First-principles data

Mn1 P1 Rh1 (Pnma, no. 62) by GGA-PBE => formation energy per atom -0.60 eV/atom
Li3Tl2F7 (R3m) by r²SCAN => calculated density 5.70 g/cm^3, energy relative to the most stable decomposition products 57 meV atom⁻¹, cohesive energy per atom 3.79 eV/atom
Fe1 Ge10 (P-3m1, no. 164) by r²SCAN => maximum magnetic moment on an individual atom 2.03 μ_B, saturation magnetization 0.00 T, magnitude of the spin polarisation P at the Fermi energy 0.0 %, lowest energy among non-FM spin configurations, referenced to FM -28.6 meV per magnetic atom
Cr3 Ge1 N1 (P-421m, no. 113) by GGA-PBE => G-modulus 99.4 GPa, E 252 GPa
H6 N2 P4 S4 (P1, no. 1), gap: HSE06, wavelength: 589, thickness: 500 by r2SCAN+D4 with independent particles and HSE06's gap, at long wavelengths => static refractive index in the independent-particle approximation 2.15, IPA birefringence Δn(0) in the static limit 0.074
As4 Ba2 Co1 Mn3 (C2/m, no. 12) by r²SCAN => formation energy per atom -0.86 eV/atom
Cu1 P1 Zn1 (F-43m, no. 216) by r²SCAN => V/N 14.9 Å³ per atom
La1 N4 P1 Th1 (P21/m, no. 11) by r2SCAN+rVV10 => calculated density 7.55 g/cm^3, energy relative to the most stable decomposition products 22 meV atom⁻¹, cohesive energy per atom 6.33 eV/atom
Gd2Pd4InSn (P4/mmm) by GGA-PBE => G-modulus 19.9 GPa, E 56 GPa
Mg1 Na3 Nb1 O5 (P2/c, no. 13) by HSE => theoretical bandgap 4.51 eV
AgIO3 (Pnma) by r²SCAN => V/N 15.4 Å³ per atom [lab value: AgIO3 (Pca21): volume = 15.94 Å³/atom (diffraction)]
orthorhombic perovskite KHgF3 by r²SCAN => bulk modulus K 53 GPa